Crystal & Space group & Functional & Remark & net magnetic moment μ [μ_B/atom] & lab value \\
\hline
AuHf8Ti15O48 & Cm, monoclinic & DFT (r2SCAN) & the magnetic order is undecided & 0.01 & - \\
TiCoSi & Pnma, orthorhombic & DFT (r2SCAN) & - & 0.28 & - \\
DyRh2Ge2 & I4/mmm, tetragonal & DFT (r2SCAN) & 4f moments left out & 0.00 & saturation moment per atom = 1.594 μB (in a saturating field, 1.4 K, extraction magnetometry) \\
YAgSn & P6_3mc, hexagonal & r²SCAN+rVV10 & - & 0.00 & - \\
MoRu3P2 & Pmn2_1, orthorhombic & DFT (r2SCAN) & - & 0.00 & - \\
Sr16Ni15IrO48 & Cm, monoclinic & r²SCANh & the magnetic order is undecided & 0.01 & - \\
Cu21Ag19 & P1, triclinic & DFT (r2SCAN) & - & 0.00 & - \\
NbV3C2 & Imma, orthorhombic & DFT (r2SCAN) & - & 0.00 & - \\
MgIn2Te4 & I-4 & hybrid DFT (HSE06) & - & 0.00 & - \\
PbTi7(CO3)16 & P-1, triclinic & r²SCANh & - & 0.00 & - \\
Y2Si2O7 & P21/m & r²SCAN+rVV10 & - & 0.00 & - \\
Fe4Pt & I4/m, tetragonal & DFT (r2SCAN) & - & 2.38 & - \\
Bi7ZrSb24Se48 & Cm & r²SCAN+rVV10 & - & 0.00 & - \\
Ba2CrNbO6 & P6_3/mmc, hexagonal & DFT (r2SCAN) & - & 0.00 & - \\
AuRuTe4 & P2/m, monoclinic & DFT (r2SCAN) & - & 0.00 & - \\
Pr2CuGe3 & Fmmm, orthorhombic & r²SCAN+rVV10 & 4f moments left out & 0.00 & - \\
Y7Zr8OsN16 & P-1, triclinic & DFT (r2SCAN) & - & 0.00 & - \\
ZnGaPS & Pmm2, orthorhombic & r²SCAN+rVV10 & - & 0.00 & - \\
PbS2 (lead(IV) sulfide) & I4/mcm, tetragonal & r²SCAN+rVV10 & - & 0.00 & - \\
La2TaNb(PO4)4(SO4)2 & P1 & HSEsol & - & 0.00 & - \\
Ca4Zn3Al & Pmm2, orthorhombic & DFT (r2SCAN) & - & 0.00 & - \\
ScIn31Te32S16 & Cm, monoclinic & HSEsol & - & 0.00 & - \\
cubic indium(III) nitride & - & hybrid DFT (HSE06) & - & 0.00 & - \\
Cs2BiSb2 & Fmmm & r²SCAN+rVV10 & - & 0.00 & - \\
SmAsTe & Pnma, orthorhombic & HSE06+D3 & 4f moments left out & 0.00 & - \\
Gd2NiP2 & P6_3/mmc, hexagonal & DFT (r2SCAN) & the magnetic order is undecided & 2.84 & - \\
Ba3SO6 & Fm-3m & DFT (r2SCAN) & - & 0.00 & - \\
Pd23CuSb12Te12 & R3, rhombohedral & DFT (r2SCAN) & - & 0.00 & - \\
Ba2InSbSe5 & Cmc2_1, orthorhombic & r²SCANh & - & 0.00 & - \\
BaPt & P6_3/mmc, hexagonal & r²SCAN+rVV10 & - & 0.00 & - \\
FeCo5Ga2 & I4/mmm, tetragonal & r²SCAN+rVV10 & - & 1.36 & - \\
Mo2GaC MAX phase & P6_3/mmc, hexagonal & DFT (LDA) & - & 0.00 & - \\